ZrTe6Cl6 (Pbcm): calculated and measured properties

### Volume
| source | value | notes |
|---|---|---|
| r2SCAN+rVV10 | 30.37 Å³/atom | calculated |
| experiment | 30.28 Å³/atom | diffraction |